Q: What does hybrid DFT (HSE06) give for GeO₄Ti (I4₁/a)?
A: The computed Eg (direct) is 4.268 eV.

Task: estimate the DFT (PBE) result for the (100) surface of In2PAs (Pmn21) (6.4 Å film).
Answer: computed Eg (direct) 0.628 eV

Q: What does PBE0@PBE give for a two-dimensional structure of ordered W₀.₅Mo₀.₅S₂ (Pmma) (4-layer stack)?
A: The computed Eg (direct) is 2.753 eV.
Experiment gives bulk W0.5Mo0.5S2 (alloy, 2H, P63/mmc) a smallest direct gap of 1.94 eV (80 K, reflectance spectroscopy).

Q: What does HSE06+D3(BJ) give for the (11-20) surface of InGa2Al2As5 (R3m) (8.2 Å film)?
A: The computed Eg (direct) is 1.951 eV.

Q: What does HSE06@PBE give for the (0001) surface plane of quartz (O₂Si) (P3₁21) (9.1 Å thick layer)?
A: The computed Eg (direct) is 5.681 eV.
Experiment gives bulk O2Si (P42/mnm) an optical gap of 8.75 eV (single crystal, 290 K, optical absorption threshold).

Q: What does DFT (r2SCAN) give for a two-dimensional structure of alpha-GeSe (Pnma) (2-layer stack)?
A: The computed Eg (direct) is 1.201 eV.
Experimentally, GeSe (Pnma) has a smallest direct gap of 1.52 eV (nanostructure, 4 layers, diffuse reflectance).

Q: What does DFT (LDA) give for BiSbTe₃ (R3m) (remark: doubtful: the gap is so narrow that the bands may be crossed or inverted)?
A: The computed Eg (direct) is 0.047 eV.

Task: estimate the AM05 result for a film, in (100) orientation, of hafnium oxide (HfO₂) (around 10 Å in thickness) (remark: doubtful).
Answer: computed Eg (direct) 3.345 eV

Task: estimate the DFT (r2SCAN) result for the (11-20) surface of Ga2BAs3 (P3m1) (3.9 Å film).
Answer: computed Eg (direct) 1.988 eV

Task: estimate the HSE06@PBE result for the (001) surface plane of strontium palladium oxide (Sr₂PdO₃) (Immm) (6.4 Å thick layer).
Answer: computed Eg (direct) 2.141 eV

Task: estimate the HSE06@PBE result for a two-dimensional structure of ordered In₀.₇₅Ga₀.₂₅Se (Cm) (2-layer stack).
Answer: computed Eg (direct) 1.700 eV

Q: What does DFT (PBE) give for the (010) surface plane of strontium hafnium oxide (Sr₂HfO₄) (Pbam) (10.3 Å thick layer)?
A: The computed Eg (direct) is 2.936 eV.

Task: estimate the HSE06@PBE result for the (11-20) surface of alpha-GeTe (R3m) (10.4 Å film).
Answer: computed Eg (direct) 0.951 eV

Q: What does HSE06@PBE give for the (0001) corundum-type Ga₂O₃ surface (11.2 Å thick layer)?
A: The computed Eg (direct) is 4.580 eV.
When bulk Ga2O3 (corundum, R-3c) is measured, the smallest direct gap is 5.32 eV.

Task: estimate the HSEsol result for ordered Sb₂Se₀.₅Te₂.₅ (C2/m).
Answer: computed Eg (direct) 0.180 eV

Task: estimate the DFT (PBE) result for Ge₂SbScSe₅ (P3m1).
Answer: computed Eg (direct) 0.659 eV